r²SCAN+rVV10 run on SnPt2S2Te3Se, two-dimensional crystal, +2.4% uniaxial strain along the shortest lattice vector finished: calculated Eg (direct) = 1.476 eV
DFT-PBEsol run on ordered CdSe0.25Te0.75 [R3m], +3% biaxial strain parallel to (10-10) (remark: doubtful: the gap is so narrow that the bands may be crossed or inverted) finished: calculated energy gap = 0.1 eV
revPBE run on ordered PbS0.5Se0.5 [P4/mmm] finished: calculated energy gap = 0.6 eV [measured: PbS0.5Se0.5 (alloy, Fm-3m): band gap 0.33 eV (300 K)]
hybrid DFT (HSE06) run on BaPbSn2O6 [I4mm], on the lattice of BaPbTi2O6 finished: calculated Eg (direct) = 4.283 eV
vdW-DF run on LuCuO2 [R-3m], at 1.5 GPa finished: cell volume per atom = 15 A^3/atom
Stillinger-Weber (force field) run on Cd2ZnS3 [C2], -1% biaxial strain parallel to (001) finished: total energy per atom referenced to zero strain = 1.671 meV per atom, direction-averaged in-plane stress σip (positive for tension) = -1.188 GPa
PET-OMAD-S+D3(BJ) (machine-learned potential) run on BaZn2As2 [Pnma], +3% uniaxial strain along [100] finished: total energy per atom referenced to zero strain = 3.004 meV per atom, σ_uniaxial (tensile > 0) = 1.598 GPa
DFT-PBEsol run on Pb3Zr2TiO9 [Pm], +2% biaxial strain parallel to (001) finished: maximum first-shell O–neighbour separation r_max = 2.334 Å, (001) out-of-plane strain = -1.856 %
DFT-PBEsol run on ZrCl2, two-dimensional crystal finished: E_f = -1.8 eV atom⁻¹
MS2 run on HfZr3C3N [R3m] (remark: doubtful: it includes the strain energy of another functional's geometry) finished: E_f = -1.2 eV atom⁻¹
DFT-PBEsol run on Ba2CeWS6 [P4/mmm] (remark: doubtful) finished: electronic DOS in a window of about ±0.2 eV centered on the Fermi energy = 0.478 states/eV per atom
DFT (r2SCAN) run on CoNi2Si6 [Immm], ε_[010] = -1%, uniaxial finished: electronic DOS in a window of about ±0.2 eV centered on the Fermi energy = 0.127 states/eV per atom, total energy per atom referenced to zero strain = 0.486 meV per atom, σ_uniaxial (tensile > 0) = -1.359 GPa
DFT-PBEsol run on hexagonal WC [P-6m2] finished: E_f = -0.2 eV atom⁻¹ [measured: formation enthalpy -9.1 kcal/mol (hexagonal)]
MACE-MPA-0 (machine-learned potential) run on Sr2ZrSnO6 [Amm2] finished: cell volume per atom = 14 A^3/atom
WC run on MgPt [P213], -0.5% biaxial strain parallel to (001) finished: electronic DOS in a window of about ±0.2 eV centered on the Fermi energy = 0.406 states/eV per atom
DFT (LDA) run on ScInAlGaN4 [Imma], -0.8% biaxial strain in the (010) plane (remark: doubtful: the k-points may have missed a band edge, or a crossing of bands) finished: calculated energy gap = 1.9 eV
HSEsol run on VCuI2F [P2/m], keeping the VCuBr2F lattice finished: calculated energy gap = 1.3 eV
DFT-PBEsol run on NbP [P63/mmc] finished: density = 5.453 g/cc, mean NN distance = 2.429 Å, cell parameter a = 4.208 Å, unit cell dimension c = 4.921 Å, minimum Nb–neighbor distance d_min = 2.429 Å [measured: NbP (β, I41md): density 6.48 g/cm³]
optB86b-vdW run on WPtS4 [P2/m], external pressure of 1.5 GPa finished: electronic DOS in a window of about ±0.2 eV centered on the Fermi energy = 0.461 states/eV per atom
DFT-PBEsol run on HfWO5 [C2] finished: E_f = -2.8 eV atom⁻¹
DFT-PBEsol run on K2NiF4-type Ca2SiO4, -1% biaxial strain parallel to (110) (remark: doubtful) finished: direction-averaged hole mass mh (harmonic mean) = 1.108 m₀
PET-OMAD-S (machine-learned potential) run on Zr3WGe3Si5 [P2] finished: cell volume per atom = 16 A^3/atom
DFT-PBE run on BAlN2 [P3m1] (remark: doubtful: it includes the strain energy of another functional's geometry) finished: E_f = -0.9 eV atom⁻¹
MACE-MPA-0 (machine-learned potential) run on Cu finished: Voigt–Reuss–Hill shear modulus = 45.75 GPa, polycrystalline Young's modulus (Hill) = 122.9 GPa, elastic constant C11 = 157.6 GPa, elastic constant C12 = 117.4 GPa, elastic constant C44 = 78.57 GPa [measured: shear modulus 45 GPa (291 K), Young's modulus 120 GPa (hard drawn), C11 169 GPa (cubic, 298 K), C12 121 GPa (fcc, single crystal, 298 K), C44 75.4 GPa (single crystal, 298 K, adiabatic)]